compound	symmetry	system	theory	remark	result	measured
ilmenite-type ZnSiO3	R-3	-	SevenNet-0 (machine-learned potential)	-	atomic volume 9 Å^3/atom	ZnSiO3 (C2/c): volume 11.05 Å³/atom (diffraction)
Zr-Rh-Au-Zn compound ZrRhAuZn	I$\bar{4}$m2	-	TM	doubtful: it includes the strain energy of another functional's geometry	heat of formation -0.6 eV atom⁻¹	-
Sr$_{2}$ZnO$_{2}$Cl$_{2}$	C2/m	-	DD-r2SCANH	-	calculated direct band gap 7.233 eV	-
tetragonal Fe₆AlGaSi₄	#139	uniaxially strained by +1.5% along [001]	r2SCAN meta-GGA	-	near-Fermi-level density of states (DOS, window half-width ≈ 0.4 eV) 0.575 states/eV per atom; strain energy 2.424 meV atom⁻¹; σ (uniaxial, tension positive) 4.856 GPa	-
Sb$_{4}$Se$_{3}$	R$\bar{3}$m	+2% uniaxial strain along [1-100], other dimensions held	rVV10	-	calculated band gap 0.0 eV	-
TiPtCu4	F-43m	-	SG4	-	heat of formation -0.3 eV atom⁻¹	-
NbWSSe$_{3}$	P3m1	-	PBEsol+DMFT	doubtful: differences from other cells or methods may come from unequal k-meshes, smearings or other settings	largest unscreened (instantaneous) d-shell local moment 1.708 μ_B	-
Ga$_{5}$As$_{4}$P	Imm2	-	MACE-MPA-0 (machine-learned potential)	-	atomic volume 23 Å^3/atom	-
Hg$_{4}$SeTe$_{3}$	R3m	-	DFT (PBEsol)	-	G$_{VRH}$ 13.86 GPa; E$_{Hill}$ 37.60 GPa; elastic stiffness c11 66.80 GPa; elastic stiffness c12 34.18 GPa; elastic stiffness c13 29.84 GPa; elastic stiffness c33 71.73 GPa	-
scandium copper gallium oxide ScCu$_{2}$GaO$_{4}$	P$\bar{3}$m1	+2.25% biaxial strain in the (0001) plane, other dimensions held	RS-DDH	-	calculated band gap 2.3 eV	-
palladium boride PdB	P4/nmm	-	AM05	-	atomic volume 11 Å^3/atom	-
zinc mercury telluride ZnHg$_{3}$Te$_{4}$	P$\bar{4}$3m	-	PET-MAD-S 1.6+D3(BJ) (machine-learned potential)	-	atomic volume 33 Å^3/atom	-
potassium lithium iridium chloride K$_{2}$LiIrCl$_{6}$	I4/m	-	PET-MAD-S 1.6 (machine-learned potential)	-	heat of formation -1.6 eV atom⁻¹	-
calcium rhodium platinum boride Ca$_{2}$Rh$_{3}$Pt$_{2}$B$_{4}$	Fmmm	-	DFT (PBEsol)	without LO-TO splitting	ω$_{max}$(Γ) 708 cm⁻¹	-
MgHfNi4	F-43m	-	DFT (PBEsol)	-	atomic volume 13 Å^3/atom	-
tantalum boride TaB$_{2}$	P6$_{3}$/mmc	-	DFT (PBEsol)	-	softest optical mode frequency at q = 0 (negative if unstable) 92.41 cm⁻¹	-
V-W compound V$_{3}$W$_{5}$	Im$\bar{3}$m	-	vdW-DF2	without LO-TO splitting	ω$_{max}$(Γ) 274 cm⁻¹	-
Al$_{3}$GaAsSb$_{3}$	Pmm2	-	DFT (PBEsol)	-	estimated Vickers hardness (empirical correlation) 4.732 GPa; v$_{L}$ (polycrystal) 4.686 km/s; transverse elastic wave velocity in the polycrystal 2.646 km/s; elastic Debye temperature θ$_{D}$ 290.6 K	-
sodium mercury selenide Na$_{2}$HgSe$_{2}$	I4/mmm	-0.8% biaxial strain in the (001) plane	r2SCAN meta-GGA	-	relative permittivity ε$_{r}$ (electronic contribution, averaged over directions) 4.170; directionally averaged long-wavelength refractive index 2.042	-
HfSe2Br2	C2/m	-	MACE-MPA-0+D3(BJ) (machine-learned potential)	-	atomic volume 27 Å^3/atom	-
Ga$_{3}$N$_{2}$Sb	Cm	-	SevenNet-0 (machine-learned potential)	doubtful: it relaxed to a cell whose proportions differ from the given one's by over 8%	maximum phonon frequency at Γ (simulation cell) 479.6 cm⁻¹	-
magnesium cadmium zinc selenide MgCdZn$_{3}$Se$_{5}$	R3m	-	vdW-DF-cx	-	hole effective mass (harmonic mean over directions) 0.332 m_e	-
Sb₂SSeTe	P2₁/m, #11	-	r2SCAN+D3(BJ)	without LO-TO splitting	ω$_{max}$(Γ) 266 cm⁻¹	-
Fe-Cd-Ag compound FeCd$_{2}$Ag	P4/mmm	+1% biaxial strain in the (001) plane	PBEsol+DMFT	-	highest long-lived on-site d-electron moment in the paramagnetic (PM) phase 2.265 μ_B; largest unscreened (instantaneous) d-shell local moment 2.512 μ_B	-
Pd3MgIn2	P-3m1	-	PET-OMAD-S (machine-learned potential)	-	transverse elastic wave velocity in the polycrystal 1.920 km/s; elastic Debye temperature θ$_{D}$ 252.5 K	-
nickel aluminum arsenide NiAlAs	F$\bar{4}$3m	-	PET-OMat-S (machine-learned potential)	-	heat of formation -0.4 eV atom⁻¹	-
ZrRh2Ga	I4/mmm	-	PBEsol+SOC	-	near-Fermi-level density of states (DOS, window half-width ≈ 0.2 eV) 0.292 states/eV per atom; mean carrier speed at the Fermi energy 6.436 10⁵ m/s	-
indium gallium aluminum arsenide In$_{2}$Ga$_{2}$AlAs$_{5}$	I$\bar{4}$m2	-	DFT (PBEsol)	without LO-TO splitting	ω$_{max}$(Γ) 358 cm⁻¹	-
rubidium magnesium antimonide RbMg$_{4}$Sb$_{3}$	R$\bar{3}$m	-	vdW-DF-C09	-	heat of formation -0.5 eV atom⁻¹	-
Zn5Se4Te	Imm2	-	DFT (PBEsol)	-	elastic Debye temperature θ$_{D}$ 262.0 K	-
Ir-Cd compound IrCd$_{2}$	Fm$\bar{3}$m	-	HISS+SOC	-	calculated band gap 0.0 eV	-
cesium strontium calcium arsenide Cs$_{2}$SrCaAs$_{2}$	P$\bar{4}$m2	-	SevenNet-l3i5 (machine-learned potential)	-	atomic volume 41 Å^3/atom	-